DFT results

DFT-PBEsol predicts that rhombohedral GaAlBaB2O7 (space group #146) (+1.2% axial strain in the [11-20] direction) has a calculated bandgap of 4.4 eV.

MS2 gives wurtzite zinc(II) sulfide a calculated bandgap of 2.5 eV. Measurements on it find a band gap of 3.91 eV (2H, 2 K, gap at Gamma).

DD-r2SCANH predicts that triclinic Ca2Si3GeO10 (space group #2) has a calculated bandgap of 8.1 eV.

hybrid DFT (HSE06) gives orthorhombic MgSrBaAs2 (space group #36) a calculated bandgap of 1.6 eV.

PBEsol+SOC gives Re2CoZn (space group P4mm) (on the lattice of Mn2CoZn) a calculated bandgap of 0.0 eV.

DFT (LDA) gives hafnon (hafnium(IV) silicate) a calculated bandgap of 5.4 eV. In experiments on HfSiO4 (amorphous), the band gap is 6.0 eV.

GW (G0W0@r2SCAN) gives monoclinic ordered Ba0.75Sr0.25C2 (space group #5) a calculated bandgap of 4.2 eV.

hybrid DFT (HSE06) predicts that Bi2Te2O7 (space group C2/m) (-2% uniaxial strain along [100]) has a calculated bandgap of 3.5 eV.

GW (G0W0@r2SCAN) predicts that tetragonal ordered Ba0.8Sr0.2O (space group #87) has a calculated bandgap of 3.5 eV.

TASK gives chalcopyrite copper indium disulfide (space group #122) a calculated bandgap of 0.9 eV. Experiment gives it a band gap of 1.5 eV (chalcopyrite).

hybrid DFT (HSE06) predicts that tetragonal Ca2GeTe2F2 (space group #115) has a calculated bandgap of 1.4 eV.

HISS predicts that ZnCdSSe (space group Cm) (+0.5% biaxial strain in the (001) plane) has a calculated bandgap of 2.6 eV. Measurements on Cd0.5Zn0.5S0.5Se0.5 (wurtzite, P63mc) find a band gap of 2.45 eV (film, 300 K, optical transmission).

PBEsol+DMFT predicts that Ti3C2Ta (space group P63/mmc) has a calculated bandgap of 0.0 eV.

DFT (r2SCAN) gives orthorhombic gallium mononitride (space group #36) a calculated bandgap of 2.3 eV. Experimentally, GaN (P63mc) has a band gap of 3.42 eV (direct).

hybrid DFT (HSE06) predicts that trigonal Al2Ga4As3P3 (space group #156) has a calculated bandgap of 1.8 eV.

hybrid DFT (HSE06) gives monoclinic In2ZnS2Se2 (space group #5) a calculated bandgap of 2.2 eV.

r2SCAN+SOC gives trigonal Al2CaC2 (space group #164) a calculated bandgap of 1.1 eV.

PBE0 gives rhombohedral Ga3In2AsSb4 (space group #160) a calculated bandgap of 0.8 eV.

r2SCAN+SOC predicts that Cu3Au-type PbPt3 has a calculated bandgap of 0.0 eV.

HISS predicts that CoN (space group F-43m) has a calculated bandgap of 0.0 eV.

DD-r2SCANH gives monoclinic Al2InSc2N5 (space group #12) a calculated bandgap of 3.2 eV.

hybrid DFT (HSE06) gives tetragonal AgLi2PO4 (space group #121) a calculated bandgap of 4.0 eV.

hybrid DFT (HSE06) gives tetragonal ZrSnSe4 (space group #82) (constrained to the SnGeSe4 lattice) a calculated bandgap of 1.8 eV.

HSEsol predicts that monoclinic PbSi3Ge4 (space group #6) has a calculated bandgap of 0.4 eV.

LDA (VWN) gives geikielite (MgTiO3) (space group R-3) a calculated bandgap of 3.6 eV. As measured, MgTiO3 (R-3) has a band gap of 3.7 eV (298 K).

hybrid DFT (HSE06) gives ScZrSnN (space group P63mc) a calculated bandgap of 0.0 eV.

B1WC predicts that cubic double perovskite BiInCs2Cl6 has a calculated bandgap of 1.6 eV.

HSE06+D3 predicts that AgNCO (space group Cmcm) (+1.6% biaxial strain in the (010) plane) (remark: doubtful: it relaxed to a cell whose proportions differ from the given one's by over 8%) has a calculated bandgap of 3.6 eV. As measured, unstrained AgNCO (Cmcm) has an optical gap of 4.0 eV (optical).

TASK predicts that tetragonal Zn2CdSTe2 (space group #119) (+3% axial strain in the [001] direction) has a calculated bandgap of 2.0 eV.

hybrid DFT (HSE06) predicts that tetragonal BSi2P (space group #122) has a calculated bandgap of 0.9 eV.

DD-RSH-CAM+SOC predicts that orthorhombic ThMg2S4 (space group #65) has a calculated bandgap of 3.4 eV.

GW (G0W0@r2SCAN) predicts that orthorhombic TaBa2NO3 (space group #63) has a calculated bandgap of 2.0 eV.